As3Ga4P (#160); DFT (PBEsol); calculated band gap 0.68 eV [observed: As3Ga4P (alloy, F-43m): band gap 1.72 eV (film, photoluminescence)]
B2 CoFe (#221); DFT-LDA; formation energy 0.01 eV per atom
Bi3In4Sb (#38), ε_[010] = -1.6%, uniaxial; DFT (PBE); electronic density of states near the Fermi level (within about 0.2 eV) 0.272 states/eV per atom
Cu2InGaO4 (P-3m1); GW (G0W0 from PBE); calculated band gap 1.65 eV
Ge2Sc2Te5 (#164), +2.4% biaxial strain in (0001), no Poisson relaxation; rVV10; mean NN distance 2.989 Å; minimum first-shell coordination distance d_min of Ge 3.053 Å; maximum distance from Ge to its first-shell neighbors 3.083 Å
LaBiAl2O6 (P4/nbm); DFT (PBEsol); cell volume per atom 10.7 A^3/atom
Al2SeS, sheet; HSE06 hybrid DFT (remark: doubtful); valence band maximum below the vacuum level 6.66 eV
α-tungstia (#129), -3% biaxial strain in (001), no Poisson relaxation; r2SCAN meta-GGA; lowest optical phonon frequency at Γ (imaginary shown as negative) -188.4 cm^-1
GeO4Sn3 (#8), at a pressure of 2 GPa; rVV10; cell volume per atom 16.7 A^3/atom
S2SeTe3Zn6 (#157), under biaxial strain of -0.8% in the (0001) plane; DFT (PBEsol); lattice parameter a 6.989 Å; length of lattice vector c 6.721 Å; mass per unit volume 5.363 g/cm^3; mean NN distance 2.411 Å; minimum first-shell coordination distance d_min of Zn 2.313 Å; maximum distance from Zn to its first-shell neighbors 2.626 Å
S3Se3TaW2, free-standing 2D crystal; DFT (PBEsol); work function φ 5.45 eV
Fe3MnNi5Pt3 (#47); WC; calculated band gap 0.00 eV
tungsten(IV) oxide (#160); rVV10 (remark: without LO-TO splitting); highest-frequency Γ mode without LO–TO splitting 694 cm^-1
4H-carborundum, starting from P63mc structure 2; Tersoff (force field); total-energy difference E − E_Imm2 -387.6 meV/atom
Cu2Al3 (P-3m1), +1.6% biaxial strain in the (0001) plane; DFT (PBE); electronic density of states near the Fermi level (within about 0.2 eV) 0.292 states/eV per atom; strain-induced change in total energy 5.619 meV/atom; average in-plane stress (σ_xx + σ_yy)/2 (tensile > 0) 3.497 GPa
FePd3 (#12); PW91; electronic density of states near the Fermi level (within about 0.2 eV) 0.914 states/eV per atom; average Fermi velocity 3.340 10⁵ m/s; DOS spin polarization near E_F -61.12 %; max. atomic spin moment m_s 3.077 Bohr magnetons [observed: FePd3 (Cu3Au type, Pm-3m): ordered moment 2.73 μB (for Fe, 300 K, neutron diffraction and magnetization)]